compound & space group & system & functional & remark & result & observed \\
\hline
anti-CdI2-type Ti2O (10-10) & - & 10.3 Å thick film & LDA & - & DOS near E_F (about ±0.2 eV) 1.225 states/eV per atom & - \\
lanthanum ruthenium silicide (LaRu2Si2) & No. 139 & - & PBEsol & - & DOS near E_F (about ±0.2 eV) 0.445 states/eV per atom & - \\
Mo & Im-3m & (110) surface, 4.5 Å film & r2SCAN+D3(BJ)-ATM+SOC & - & DOS near E_F (about ±0.2 eV) 0.974 states/eV per atom & - \\
orthorhombic FeB4 (010) & - & 10.5 Å thick film & LDA & - & DOS near E_F (about ±0.2 eV) 0.312 states/eV per atom & - \\
Ag-Au-Pd-Sn compound AgAuPdSn & No. 31 & (100)-oriented surface, 9.4 Å thick film & rSCAN & - & DOS near E_F (about ±0.2 eV) 0.391 states/eV per atom & - \\
PtSSe & P21/m & - & PBE+D3(BJ) & doubtful & DOS near E_F (about ±0.2 eV) 0.152 states/eV per atom & - \\
Ni2GeSi & No. 11 & - & LDA (VWN) & - & DOS near E_F (about ±0.2 eV) 0.280 states/eV per atom & - \\
tantalum tungsten sulfide (TaWS4) & No. 51 & nanosheet, 1-layer & PBE+D3(BJ) & - & DOS near E_F (about ±0.2 eV) 0.411 states/eV per atom & - \\
Ag-Pd-Au-Sn compound AgPd2AuSn2 & No. 164 & (10-10)-oriented surface, 12.1 Å thick film & PBEsol & doubtful: the cells may differ in a second way, such as a distortion that only some of them made, so their differences needn't come from the stated change & DOS near E_F (about ±0.2 eV) 0.404 states/eV per atom & - \\
tetrataenite (FeNi) & - & - & PBEsol & - & DOS near E_F (about ±0.2 eV) 0.620 states/eV per atom; ⟨v_F⟩ 4.495 10⁵ m/s; spin polarisation of the electronic states near the Fermi level -34.47 %; highest spin moment of any atom 2.558 μB & Fe0.5Ni0.5 (alloy, Fm-3m): ordered moment 2.6 μB (for Fe, neutron diffraction and magnetometry) \\
CSi3 & P3m1 & - & WC & - & DOS near E_F (about ±0.2 eV) 0.218 states/eV per atom; ⟨v_F⟩ 4.890 10⁵ m/s & - \\
Pd2GeSi (100) & No. 4 & 9.9 Å thick film & PW91 & - & DOS near E_F (about ±0.2 eV) 0.341 states/eV per atom & - \\
Co-Pd compound CoPd & No. 166 & - & optB86b-vdW & - & DOS near E_F (about ±0.2 eV) 1.200 states/eV per atom; ⟨v_F⟩ 3.285 10⁵ m/s; spin polarisation of the electronic states near the Fermi level -76.77 %; highest spin moment of any atom 1.910 μB & CoPd (alloy, Fm-3m): ordered moment 2 μB (for Co, neutron diffuse scattering) \\
marcasite FeTe2 (001) & - & 9.7 Å thick film & PBE & doubtful & DOS near E_F (about ±0.2 eV) 0.875 states/eV per atom & - \\
platinum indium arsenide (Pt2InAs) & No. 31 & (100)-oriented surface, 3.7 Å thick film & r2SCAN+rVV10 & - & DOS near E_F (about ±0.2 eV) 0.585 states/eV per atom & - \\
pyrite-type PtBi2 & Pa-3 & (001) surface, 13.4 Å film & optB86b-vdW & - & DOS near E_F (about ±0.2 eV) 0.395 states/eV per atom & - \\
Au-Ga compound AuGa & No. 62 & (001)-oriented surface, 6.3 Å thick film & PBEsol+D3 & doubtful & DOS near E_F (about ±0.2 eV) 0.395 states/eV per atom & - \\
MoRu & P-6m2 & (11-20) surface, 5.5 Å film & BLYP & - & DOS near E_F (about ±0.2 eV) 1.191 states/eV per atom & - \\
PdPtGeSi (001) & No. 11 & 6.1 Å thick film & r2SCAN & doubtful & DOS near E_F (about ±0.2 eV) 0.419 states/eV per atom & - \\
Mg-Sc-Al compound MgSc2Al & - & (110)-oriented film, ~7 Å thick, outermost Mg replaced by Zn & PBEsol & - & DOS near E_F (about ±0.2 eV) 0.950 states/eV per atom & - \\
copper zinc sulfide (CuZnS2) & No. 156 & (11-20)-oriented surface, 7.3 Å thick film & PBE+D4 & - & DOS near E_F (about ±0.2 eV) 0.484 states/eV per atom & - \\
AgInTe2 & R3m & - & PBEsol & - & DOS near E_F (about ±0.2 eV) 0.198 states/eV per atom & - \\
NbC & - & (001) film, about 9 Å thick & r2SCAN & - & DOS near E_F (about ±0.2 eV) 0.386 states/eV per atom & - \\
Ni-Cu-Al compound NiCu2Al & No. 166 & (11-20)-oriented surface, 5.2 Å thick film & r2SCAN & - & DOS near E_F (about ±0.2 eV) 0.718 states/eV per atom & - \\